Simulation summary

Crystal & Symmetry & Method & Remark & Total magnetic moment per atom [μB per atom] & observed \\
\hline
K2InGaSeS3 & C2/c & r2SCAN & - & 0.00 & - \\
Ni5Pt3 & P3m1 & r2SCAN & the magnetic order is undecided & 0.62 & - \\
RbNbO3 & P4mm, No. 99 & r²SCAN+rVV10 & - & 0.00 & - \\
CoPt3 & Pm-3m & r2SCAN & - & 0.77 & saturation moment per atom = 0.7 μB \\
CoOs3Si6 & P-4c2, No. 116 & r2SCAN & - & 0.06 & - \\
Pt3Si & Pnma & r2SCAN & - & 0.00 & - \\
KZn4Ga & P-6m2, No. 187 & r²SCAN+rVV10 & - & 0.00 & - \\
Nb2W3Re3N12 & P-62m & PBEsol & - & 0.00 & - \\
Ba10Ca4MnMo5O30 & I4/m, No. 87 & r²SCAN+U & - & 0.00 & - \\
LuSc22MoSe24S24 & P1, No. 1 & r2SCAN & the magnetic order is undecided & 0.04 & - \\
SiBCP & Pmn21 & r²SCAN+rVV10 & - & 0.00 & - \\
TlDy15O23(O2) & P1, No. 1 & HSEsol & 4f moments left out & 0.00 & - \\
In2SbP & I-42d, No. 122 & r²SCAN+rVV10 & - & 0.00 & - \\
La2TeS2 & I-42d, No. 122 & r²SCAN+rVV10 & - & 0.00 & - \\
Al2GeTe & I-42d, No. 122 & r²SCAN+rVV10 & - & 0.00 & - \\
Cs2InBi3 & R3m, No. 160 & r²SCAN+rVV10 & - & 0.00 & - \\
Ca3CdO4 & Cmmm, No. 65 & r2SCAN & - & 0.00 & - \\
Sr4Ta2O9 & P-3c1, No. 165 & r2SCAN & - & 0.00 & - \\
Pb7PdAl16Se16S16 & P2 & HSEsol & - & 0.00 & - \\
K2Sc6Te9 & P-3m1, No. 164 & r²SCAN+rVV10 & the magnetic order is undecided & 0.01 & - \\
Ti9C6Sb2 & P-31m, No. 162 & r2SCAN & - & 0.00 & - \\
Hf5Pt2Cu3In3Sn2 & C2, No. 5 & r²SCAN+rVV10 & - & 0.00 & - \\
K2Ga6Sn7Sb4 & F-43m & r²SCAN+rVV10 & - & 0.00 & - \\
NbFeSn & Pnma, No. 62 & r2SCAN & - & 0.00 & - \\
La3Sb2N & Pnma & r²SCAN+rVV10 & - & 0.00 & - \\
Sc2Te2Se & Fddd, No. 70 & r²SCAN+rVV10 & - & 0.00 & - \\
Ba3H2Si2O6 & P-3m1, No. 164 & r²SCAN+rVV10 & - & 0.00 & - \\
D03 Fe3Al & - & r2SCAN & - & 1.86 & saturation moment per atom = 1.3 μB \\
W6TeI10 & R32, No. 155 & r²SCAN+rVV10 & - & 0.00 & - \\
Mg17V6O32 & R-3m & HSE06 & - & 0.00 & - \\
CdZnTe2 & I-42d, No. 122 & r²SCAN+rVV10 & - & 0.00 & - \\
LaAcB4C2 & R-3m, No. 166 & r2SCAN & - & 0.00 & - \\